{"formula": "orthorhombic Ca5Zr3F22", "sg": "P2_12_12, No. 18", "case": "interstitial O atom", "xc": "r²SCAN, against HSE06's band edges", "EC − ED [eV]": 6.27, "acceptor level above the VBM [eV]": 3.61, "ionisation energy of the defect's deepest level with respect to the closer band edge [eV]": 3.87}
{"formula": "orthorhombic In5As3Se3", "sg": "Pmm2, No. 25", "xc": "r²SCAN", "minimum anti-site pair energy [eV]": 2.91}
{"formula": "orthorhombic BaCa7Sn16O40", "sg": "Fmm2, No. 42", "xc": "a learned potential, harmonic, on a structure that the potential relaxed and DFT didn't", "minimum optical mode frequency at Γ from a machine-learning force field (MLFF, imaginary modes negative) [cm-1]": -61, "ML-potential frequency of the top Gamma-point phonon excluding the LO shift [cm-1]": 789, "lowest cell-doubling zone-boundary phonon frequency (MLIP, imaginary modes shown as negative) [cm-1]": -62, "imaginary soft-mode frequency from an ML potential (most negative value, 0 if none) [cm-1]": -62, "maximum phonon frequency (machine-learning potential) [cm-1]": 792}
{"formula": "B2 PdBe", "sg": "Pm-3m", "xc": "DFT-LDA", "cell volume per atom [Å3/atom]": 10.7, "lab value": "volume = 11.13 Å³/atom (diffraction)"}
{"formula": "AgScSe2", "sg": "P-3m1", "xc": "HSE", "theoretical E_gap [eV]": 1.44}
{"formula": "monoclinic BaAs2S4", "sg": "P2_1/c, No. 14", "xc": "the study of doping limits (r²SCAN+rVV10, against HSE06's band edges)", "CBM energy minus n-type Fermi-level pinning energy [eV]": 0.84, "VBM-referenced Fermi energy at the hole-doping limit [eV]": 0.26, "minimum of the electron and hole doping limits [eV]": 0.26}
{"formula": "rhombohedral Al28C21P", "sg": "R3, No. 146", "case": "spin-restricted", "xc": "r²SCAN", "cell volume per atom [Å3/atom]": 11.4}
{"formula": "monoclinic Tb2Ta3Si4", "sg": "P2_1/c, No. 14", "xc": "r²SCAN", "bulk modulus B0 [GPa]": 158}
{"formula": "monoclinic CsDyW2O8", "sg": "P2/c, No. 13", "xc": "HSE", "remark": "4f levels left out", "theoretical E_gap [eV]": 5.32}
{"formula": "BN", "sg": "Fmm2", "xc": "HSE", "theoretical E_gap [eV]": 4.75, "lab value": "BN (phase not stated): band gap = 6.4 eV (300 K, indirect)"}
{"formula": "orthorhombic PmIrSi2(1 0 0)", "sg": "Cmcm, No. 63", "xc": "r²SCAN", "surface energy [J/m^2]": 1.64}
{"formula": "Ti4C3N", "sg": "Pm-3m", "case": "(100) surface", "xc": "r²SCAN", "surface energy [J/m^2]": 1.67}